Calculated properties

| compound | symmetry | functional | remark | result | expt. |
|---|---|---|---|---|---|
| Cs3NbF8 | I-42m, no. 121 | HSE06 | - | calculated lowest direct bandgap 6.16 eV | - |
| MgAgAs-type LuNiSb | - | r2SCAN | - | calculated lowest direct bandgap 1.28 eV | - |
| PtRuF8 | P-1 | r2SCAN | - | calculated lowest direct bandgap 0.90 eV | - |
| TlCrCl3 | C2221, no. 20 | r2SCAN+U | - | calculated lowest direct bandgap 0.73 eV | - |
| TaSCl3 | P2/c, no. 13 | HSE06 | - | calculated lowest direct bandgap 2.16 eV | - |
| K2CaSe2 | P-3m1, no. 164 | HSE06 | - | calculated lowest direct bandgap 3.15 eV | - |
| Y2OS2 | P21/c, no. 14 | HSE06 | - | calculated lowest direct bandgap 3.68 eV | - |
| IrSeBr | R-3, no. 148 | HSE06 | - | calculated lowest direct bandgap 1.95 eV | - |
| CsTmO2 | P63/mmc, no. 194 | HSE06 | 4f levels left out | calculated lowest direct bandgap 4.41 eV | - |
| RbMn2Zn2As3 | P4mm, no. 99 | r2SCAN+rVV10 | - | calculated lowest direct bandgap 0.42 eV | - |
| Tl2Au2HfSe4 | P42/nnm, no. 134 | HSE06 | - | calculated lowest direct bandgap 1.73 eV | - |
| HgP2 | P-3m1 | HSE06 | - | calculated lowest direct bandgap 0.53 eV | - |
| cadmium thiogallate (CdGa2S4) | - | HSE06 | - | calculated lowest direct bandgap 3.37 eV | smallest direct gap 3.25 eV (thiogallate, 300 K, forbidden transition, optical) |
| Cs2SnI2Br4 | I4/mmm, no. 139 | HSE06 | - | calculated lowest direct bandgap 1.55 eV | Cs2SnI2Br4 (alloy, Fm-3m): optical gap 1.63 eV (film, UV-vis-NIR absorption edge) |
| Os3As2P4 | Pnnm, no. 58 | HSE06 | - | calculated lowest direct bandgap 1.26 eV; calculated band gap with SOC 1.21 eV | - |
| BaSrAg4Se4 | P4/mmm, no. 123 | HSEsol | - | calculated lowest direct bandgap 1.43 eV; theoretical density 6.89 g/cc; energy relative to competing phases 51 meV per atom | - |